Simulation summary

Ti4GaGe7 (space group C2), Pb substituting for Ge (site 1 of 5), 1 in 28
functional: r2SCAN
electronic density of states near the Fermi level (within about 0.4 eV): 0.285 states/eV per atom

Zn4Ir4YLa3Ca4 (space group C2)
functional: r²SCAN+SOC
electronic density of states near the Fermi level (within about 0.4 eV): 0.620 states/eV per atom

Al8Cu2IrRu (space group P422), substitutional Co impurity at the Cu site (Co_Cu) (next to 8 Al and 2 Ru), 1 in 8
functional: AM05
electronic density of states near the Fermi level (within about 0.4 eV): 0.445 states/eV per atom

LuCuAs2 (space group P4/nmm), Mn substituting for Cu, 1 in 8
functional: HSE06
electronic density of states near the Fermi level (within about 0.4 eV): 0.137 states/eV per atom
spin polarisation near the Fermi level: 5.44 %
total magnetic moment per cell: 4.646 μ_B
highest spin moment of any atom: 4.214 μ_B

PtIn2 (space group Fm-3m), Cu substituting for In, 1 in 16
functional: PBEsol
electronic density of states near the Fermi level (within about 0.4 eV): 0.395 states/eV per atom

SnZnNb14 (space group P4/mmm), substitutional W impurity at the Nb site (W_Nb) (site 1 of 5), 1 in 28
functional: r2SCAN
electronic density of states near the Fermi level (within about 0.4 eV): 0.988 states/eV per atom

MoZrPdSe6 (space group Cm), neutral interstitial Pd (Pd_i), 27-atom cell
functional: r²SCAN+rVV10
electronic density of states near the Fermi level (within about 0.4 eV): 0.319 states/eV per atom

double perovskite MoCoBa2O6
functional: vdW-DF-cx
electronic density of states near the Fermi level (within about 0.4 eV): 0.339 states/eV per atom
spin polarisation near the Fermi level: -86.68 %
highest spin moment of any atom: 2.553 μ_B
observed: ordered moment = 2 μB (for Co, 4 K, neutron diffraction)

Bi2Rh3S2 (space group I213)
functional: optB86b-vdW
electronic density of states near the Fermi level (within about 0.4 eV): 0.505 states/eV per atom

Zr2HfS3Te3 (space group P1), substitutional P impurity at the S site (P_S) (next to 2 Hf and 1 Zr), 1 in 12
functional: rev-vdW-DF2
electronic density of states near the Fermi level (within about 0.4 eV): 0.221 states/eV per atom

RuSc6Te2 (space group P-62m)
functional: r²SCAN+rVV10
electronic density of states near the Fermi level (within about 0.4 eV): 0.897 states/eV per atom

MoScCa2O6 (space group C2/m)
functional: r²SCAN+D3(BJ)
electronic density of states near the Fermi level (within about 0.4 eV): 0.215 states/eV per atom
spin polarisation near the Fermi level: 92.07 %
highest spin moment of any atom: 0.602 μ_B

Zr3ScO (space group R-3m), substitutional W impurity at the Zr site (W_Zr), 1 in 21
functional: optPBE-vdW
electronic density of states near the Fermi level (within about 0.4 eV): 1.010 states/eV per atom

Ti2CaO4 (space group Cmcm)
functional: MGGAC
electronic density of states near the Fermi level (within about 0.4 eV): 0.408 states/eV per atom

Ga3Pd2RhMg3 (space group P-62m), substitutional Ca impurity at the Mg site (Ca_Mg), 1 in 9
functional: PBEsol
remark: doubtful: it relaxed to a cell whose proportions differ from the given one's by over 8%
electronic density of states near the Fermi level (within about 0.4 eV): 0.401 states/eV per atom

Ti7C2N5 (space group R-3m), substitutional P impurity at the N site (P_N) (site 3 of 3), 5% P
functional: PBEsol
electronic density of states near the Fermi level (within about 0.4 eV): 0.362 states/eV per atom

TaMo3S4Se4 (space group P1), Te substituting for Se (site 3 of 4), 1 in 8
functional: HSE06+D3(BJ)
electronic density of states near the Fermi level (within about 0.4 eV): 0.199 states/eV per atom

RuIr (space group Cm)
functional: BEEF-vdW
electronic density of states near the Fermi level (within about 0.4 eV): 0.982 states/eV per atom

Bi3In3Zr10 (space group P-62m)
functional: HSE06
electronic density of states near the Fermi level (within about 0.4 eV): 0.483 states/eV per atom

Ta2NbV2N5 (space group P3m1), Ti substituting for V (site 1 of 2), 1 in 8
functional: PBEsol
electronic density of states near the Fermi level (within about 0.4 eV): 0.258 states/eV per atom

Ti2Ta5C7 (space group R-3m)
functional: PBEsol
electronic density of states near the Fermi level (within about 0.4 eV): 0.298 states/eV per atom
G_Hill: 217.1 GPa
Young's modulus E in the Hill approximation: 530.9 GPa
elastic stiffness coefficient c11: 597.0 GPa
elastic stiffness coefficient c12: 167.9 GPa
elastic stiffness coefficient c13: 196.5 GPa

CaAg2Zn9 (space group C2/m)
functional: r2SCAN
electronic density of states near the Fermi level (within about 0.4 eV): 0.210 states/eV per atom

Ni2CoSi3 (space group P21/m)
functional: HSE06
electronic density of states near the Fermi level (within about 0.4 eV): 0.148 states/eV per atom

rock-salt titanium monocarbide (space group Fm-3m)
functional: HSE06
electronic density of states near the Fermi level (within about 0.4 eV): 0.089 states/eV per atom